With DFT-r2SCAN, we obtain for Mo6Al7 (R-3m) a unit cell dimension a of 5.025 Å, a lattice constant c of 26.41 Å, a ρ_calc of 6.594 g/cm^3, an average distance from each atom to its closest neighbor of 2.547 Å, a minimum first-shell distance around Mo of 2.490 Å and a longest Mo bond length in the first coordination shell of 3.159 Å. Calculations on BaLaCuS₂Se (Cmcm) with DFT-r2SCAN yield a unit cell dimension a of 4.188 Å, a unit cell dimension b of 13.77 Å, a lattice constant c of 11.12 Å, a ρ_calc of 5.002 g/cm^3 and an average distance from each atom to its closest neighbor of 2.609 Å. With r²SCAN+D3(BJ), we obtain for C₇H₅Br₂NO₂ (P1̄) (-1.5% uniaxial strain along [001]) a unit cell dimension a of 4.358 Å, a unit cell dimension b of 8.676 Å, a lattice constant c of 11.52 Å, a ρ_calc of 2.399 g/cm^3, an average distance from each atom to its closest neighbor of 1.238 Å and a minimum first-shell distance around Br of 1.891 Å. In experiments on C7H5Br2NO2 (P-1), a = 4.259, b = 8.674, c = 12.083 Å (single crystal, 293 K, single-crystal X-ray diffraction, on the paper's own axes). With DFT-HSE06, we obtain for MgGaAlSe₂STe (P1) a unit cell dimension a of 5.733 Å, a unit cell dimension b of 5.956 Å, a lattice constant c of 6.694 Å, a ρ_calc of 3.948 g/cm^3 and an average distance from each atom to its closest neighbor of 2.387 Å. With DFT-r2SCAN, we obtain for ZrTi₂GeO₈ (Cm) (at 10 GPa) a unit cell dimension a of 10.39 Å, a unit cell dimension b of 3.764 Å, a lattice constant c of 7.497 Å, a ρ_calc of 4.707 g/cm^3, an average distance from each atom to its closest neighbor of 1.889 Å and a minimum first-shell distance around O of 1.845 Å. Calculations on Pt₅Ni₂ (I4/mmm) with DFT-PBEsol yield a unit cell dimension a of 2.738 Å, a lattice constant c of 25.68 Å, a ρ_calc of 18.85 g/cm^3, an average distance from each atom to its closest neighbor of 2.598 Å, a minimum first-shell distance around Pt of 2.580 Å and a longest Pt bond length in the first coordination shell of 3.135 Å. With DFT-r2SCAN, we obtain for CaAuBi (P6₃mc) (+1.5% biaxial strain in the (0001) plane) a unit cell dimension a of 4.880 Å, a lattice constant c of 7.781 Å, a ρ_calc of 9.229 g/cm^3, an average distance from each atom to its closest neighbor of 2.996 Å, a minimum first-shell distance around Au of 2.938 Å and a longest Au bond length in the first coordination shell of 3.113 Å. Calculations on Hf₂ZrVMn₂Si₄ (Cm) with DFT-r2SCAN yield a unit cell dimension a of 9.560 Å, a unit cell dimension b of 3.908 Å, a lattice constant c of 9.284 Å, a ρ_calc of 7.875 g/cm^3, an average distance from each atom to its closest neighbor of 2.429 Å and an angle between the a and c axes of the conventional cell of 118.7 degrees.